Within rSCAN, W3Si4 (I4/mmm) (+3.38% shear strain between [110] and [001]) is found to have a DOS within ~0.2 eV of EF of 0.179 states/eV per atom. Ta4CoCuAl4 (Amm2) was studied in HSE06 hybrid DFT, where its DOS within ~0.2 eV of EF equals 0.369 states/eV per atom, its spin polarization near EF equals 9.84 % and its maximum spin magnetic moment on a single atom equals 1.786 Bohr magnetons. Within PBEsol+SOC, Ta2Pb (I4/mmm) is found to have a DOS within ~0.2 eV of EF of 0.439 states/eV per atom and a Fermi velocity averaged over the Fermi surface of 4.566 10⁵ m/s. Within r2SCAN meta-GGA, CaAu₂AlS₄ (#121) is found to have a DOS within ~0.2 eV of EF of 0.264 states/eV per atom. Within r²SCAN+D3(BJ), Ti₂ZrS₄Se₂ (#156) (-0.5% biaxial strain in the (0001) plane) is found to have a DOS within ~0.2 eV of EF of 0.117 states/eV per atom, an energy relative to the unstrained structure of 0.572 meV/atom and a direction-averaged in-plane stress σip (positive for tension) of -0.785 GPa. Within HSE06 hybrid DFT, Ti₂V₃Pd (#166) (on the lattice of Ti2V3Ni) is found to have a DOS within ~0.2 eV of EF of 0.580 states/eV per atom. Within HSE06 hybrid DFT, Ba₂In₆BiSb (#38) is found to have a DOS within ~0.2 eV of EF of 0.339 states/eV per atom. Within DFT (PBEsol), AgGaSi₅ (#123) (on the lattice of AgGaAl5) is found to have a DOS within ~0.2 eV of EF of 0.395 states/eV per atom. VTa₂ (#139) was studied in r²SCAN+SOC, where its DOS within ~0.2 eV of EF equals 1.467 states/eV per atom and its Fermi velocity averaged over the Fermi surface equals 3.909 10⁵ m/s. YCu4Zn2 (I4/mmm) was studied in BLYP, where its DOS within ~0.2 eV of EF equals 0.461 states/eV per atom. SrCaPt₃Zn (#160) (at 15 GPa) was studied in AM05, where its DOS within ~0.2 eV of EF equals 0.254 states/eV per atom. C54-TiSi₂ (+0.8% biaxial strain in the (100) plane) was studied in r2SCAN meta-GGA, where its DOS within ~0.2 eV of EF equals 0.351 states/eV per atom, its isotropically averaged Drude plasma energy equals 5.266 eV, its ρ0λ averaged over transport directions equals 12.22 10⁻¹⁶ Ω m², its energy relative to the unstrained structure equals 2.185 meV/atom and its direction-averaged in-plane stress σip (positive for tension) equals 2.993 GPa. Measurements on unstrained TiSi2 (Fddd) find a plasma energy of 4.2 eV (Drude fit to optical constants). Al₂RuCu (#225) was studied in BEEF-vdW, where its DOS within ~0.2 eV of EF equals 0.415 states/eV per atom, its Fermi velocity averaged over the Fermi surface equals 6.718 10⁵ m/s, its shear modulus (VRH average) equals 52.67 GPa, its Young's modulus E in the Hill approximation equals 142.1 GPa, its elastic stiffness constant C11 equals 181.4 GPa and its elastic stiffness constant C12 equals 144.4 GPa. Within DFT (PBEsol), Pt3Al (Fm-3m) (on the lattice of Cu3Al) is found to have a DOS within ~0.2 eV of EF of 0.480 states/eV per atom and a Fermi velocity averaged over the Fermi surface of 4.602 10⁵ m/s. Within rVV10, HfTe₂ (#186) (-1% biaxial strain in the (0001) plane) is found to have a DOS within ~0.2 eV of EF of 0.298 states/eV per atom, an energy relative to the unstrained structure of 1.814 meV/atom and a direction-averaged in-plane stress σip (positive for tension) of -0.812 GPa. Within r²SCAN+SOC, PtAu₃ (#12) is found to have a DOS within ~0.2 eV of EF of 0.400 states/eV per atom and a Fermi velocity averaged over the Fermi surface of 7.259 10⁵ m/s.